PBEsol predicts that orthorhombic TiHfPb2O6 [Pmm2] (ε_[010] = +2%, uniaxial) (remark: doubtful) has an electron effective mass m* of 1.08 m_0.
PW91 predicts that a free-standing 2D crystal of Hf2TiS6 has an electron affinity χ of 5.51 eV.
LDA+SOC gives LaInSb [I41md] (at 1.5 GPa) a calculated band gap Eg of 0.00 eV.
r2SCAN gives orthorhombic ordered Sn0.2Si0.8C [Imm2] an atomic volume of 11.3 Å³/atom.
GFN1-xTB (tight binding) predicts that monoclinic ordered Hf0.25Ti0.75O2 [C2/m] (shear strain of +2.25% between the [100] and [010] directions) (remark: doubtful) has an electron effective mass m* of 1.31 m_0.
PBEsol gives ilmenite-type MnGeO3 [R-3] (ε_[0001] = -1%, uniaxial) a unit-cell edge length a of 5.034 angstrom, a c-axis length of 14.23 angstrom, a volumetric mass density of 5.600 g cm⁻³, an average nearest-neighbor distance of 1.927 angstrom, a distance from oxygen to the closest atom in its first coordination shell of 1.890 angstrom and a maximum first-shell O–neighbour separation r_max of 2.071 angstrom. Experiment gives MnGeO3 (ilmenite, R-3) a = 5.015 Å (high-pressure phase). Experiment gives unstrained MnGeO3 (orthopyroxene, Pbca) a density of 4.777 g/cm³ (calculated from lattice constants, X-ray diffraction).
PBEsol+D3(BJ) gives cubic GaAs [F-43m] (at the lattice parameters of GaP) a calculated band gap Eg of 1.06 eV. In experiments on unstrained GaAs (zincblende, F-43m), the band gap is 1.4 eV.
PBEsol gives beta-pyrochlore Os2RbO6 (-2.25% biaxial strain parallel to (001)) an atomic volume of 14.1 Å³/atom. As measured, unstrained Os2RbO6 (Fd-3m) has a volume of 14.37 Å³/atom (300 K, diffraction).